Within PET-OMat-S (machine-learned potential), NiAgIn₄ (space group P4/mmm, No. 123) is found to have a wavenumber of the lowest-lying optical phonon at the Brillouin zone centre (negative if imaginary) of 69.19 cm-1.
WPd₃ (space group I4/mmm, No. 139) was studied in HISS, where its volume per atom equals 15 A^3/atom.
AlB5Sb5As (space group Pm) was studied in PET-OMat-S (machine-learned potential), where its volume per atom equals 19 A^3/atom.
Within r2SCAN meta-GGA, LaCuSi (space group P6₃/mmc, No. 194) is found to have a volume per atom of 22 A^3/atom. When it is measured, the volume is 21.41 Å³/atom (diffraction).
Within PET-OMat-S+D3(BJ) (machine-learned potential), Ga4Te3Se (space group Pm) is found to have a volume per atom of 29 A^3/atom.
Within TPSSh, scheelite-type BaMoO₄ (space group I4₁/a, No. 88) (-1.5% biaxial strain in the (001) plane) is found to have a calculated minimum direct band gap of 5.150 eV. Experiment gives unstrained BaMoO4 (scheelite, I41/a) an optical gap of 4.47 eV (powder, ball-milled 30 min at 850 rpm, crystallite size 27 nm, UV-Vis absorption).
TiRu₄Al₃ (space group I4/mmm, No. 139) was studied in HSE06 hybrid DFT, where its volume per atom equals 13 A^3/atom.
Within PBEsol+D3(BJ), Ag₈In (space group I4/mmm, No. 139) is found to have a density of states N(E) averaged over approximately EF ± 0.2 eV of 0.280 states/eV per atom.